Computed values

compound	symmetry	case	theory	remark	atomic volume [A^3/atom]	expt.
Y2LuHf3Ir6	Immm	-	HSE06	-	18	-
La2Ni3	P-3m1	-	PBEsol	-	22	La2Ni3 (Cmce): volume 19.68 Å³/atom (diffraction)
Ag3TeSe4	Cmmm	uniaxial strain ε = -0.5% along [001]	r2SCAN	-	22	-
PtCu3	P4/nmm	-1.2% biaxial strain in the (001) plane	PET-MAD-S 1.6 (machine-learned potential)	-	12	-
Nb2GaC MAX phase	P63/mmc	-	r2SCAN+SOC	-	14	-
BaTa2S6	C2/m	-	r2SCAN	-	27	-
C2CuN2Se2	C2/m	-	r2SCAN+D3(BJ)	-	18	-
Mg2CdZnS4	P3m1	under biaxial strain of +2.4% in the (0001) plane	MACE-MPA-0 (machine-learned potential)	-	24	-
CoPt3GeSi3	Pm	under biaxial strain of -1.6% in the (010) plane	MACE-MPA-0 (machine-learned potential)	-	15	-
Ti4CuAl5	P4/mmm	-	EAM (force field)	-	17	-
PdCu3Au	Cm	at 4 GPa	r2SCAN	-	13	-
Fe2PtAu3Ir2	Pmmm	-	MACE-MPA-0 (machine-learned potential)	-	15	-
Nb6GaCo	Pm-3	-	r2SCAN	-	17	-
Hf3GeN	Cmcm	-	PBEsol	-	16	-
Mg2ZnSe2Te	I-4m2	-	PBEsol	-	27	-
Li2Sc2SiS6	Cc	-	PBEsol	-	21	-
Mg3Pt3Al2	Immm	-	PBEsol	-	16	-
ScCuGe	P63/mmc	-	r2SCAN	-	17	-
CsRbIn2Br4	C2	C2-type order, 100% pairs of dissimilar atoms	r2SCAN	-	41	-
C10H4F3NO2S	P21/c	-	HSE06+D3(BJ)	-	11	volume 11.35 Å³/atom (120 K, diffraction)
HgS	P63/mmc	-	r2SCAN+D3(BJ)	-	21	HgS (F-43m): volume 25.05 Å³/atom (diffraction)
Ca4Pd3PtZn2	C2	-	r2SCAN+rVV10	-	21	-
Cu2B2SSe3	P1	-	MACE-MPA-0+D3(BJ) (machine-learned potential)	-	16	-
Hg2MgTe3	P-3m1	-	HISS	-	27	-
Ru3NiGa2	P-3m1	-	PET-OMat-S (machine-learned potential)	-	13	-
Zr8Co3Cu	C222	-	PBEsol	-	18	-
CrPd2Rh	P4/mmm	-	PBEsol	-	14	-
Mg2CdZnSe4	I-42m	-	PBEsol	-	26	-
SiSn	P63mc	+3% biaxial strain in the (0001) plane	LDA	-	28	-
Sr4Zr3O10	I4/mmm	uniaxial strain ε = +2% along [100]	HSE06	-	15	-
Mo2NiCo	P4/mmm	-	PBEsol	doubtful	13	-
C10H4N2S2	P-1	at 4 gigapascals	PET-OMAD-S+D3(BJ) (machine-learned potential)	-	10	C10H4N2S2 (P-1) at ambient pressure: volume 12.78 Å³/atom (173 K, diffraction)